DFT results

According to BLYP, tetragonal Sc4NiIn3 in #123 has a DOS within ~0.4 eV of E_F of 0.782 states/eV per atom and a largest atomic spin magnetic moment of 0.000 Bohr magnetons.
According to r2SCAN+D4, monoclinic In6P4SbAs in #6 has a calculated bandgap energy of 0.2 eV.
At the LDA level, cubic Ni2SnS4 in #227 shows a bulk modulus of 104 GPa.
According to PET-OMat-S (machine-learned potential), Pb5MgTe3Se3 in P4/mmm has a volume of 32 Å³ per atom.
According to SCAN+rVV10, orthorhombic Au3Sb2 in #72 (remark: doubtful: it includes the strain energy of another functional's geometry) has a ΔH_f of -0.1 eV/atom.
According to r²SCAN, rhombohedral Sc6TaO12 in #148 has a calculated bandgap energy of 0.0 eV.
At the GGA-PBEsol level, rhombohedral SrMnF6 in #166 (remark: doubtful) shows a reciprocal of the direction-averaged inverse hole effective mass of 4.964 m_0.
At the SevenNet-0 (machine-learned potential) level, AgCu5Zn4 in P4/mmm shows a bulk modulus of 110 GPa.
According to r²SCAN, tetragonal Ta4CoSi in #124 has an a-axis length of 6.171 Å, a length of lattice vector c of 4.971 Å, a density of 14.22 g cm⁻³, an average nearest-neighbor distance of 2.540 Å and a smallest interatomic separation of 2.486 Å. When it is measured, a = 6.178, c = 4.984 Å (polycrystal, 300 K, powder X-ray Rietveld).
According to GGA-PBEsol, a monoclinic Ba2Nb2O7(110) slab in #12 (film 12.4 angstroms in thickness) has a calculated min. direct gap of 4.137 eV.
At the r²SCAN level, a Va_N^{0} center (next to 2 Nb) in orthorhombic YNbN2 in #62 (32-atom supercell, referenced to the pure elements) shows an E_form of 3.4 eV.
At the OFR2 level, tetragonal VMo4GeSi2 in #140 shows a DOS within ~0.4 eV of E_F of 0.589 states/eV per atom.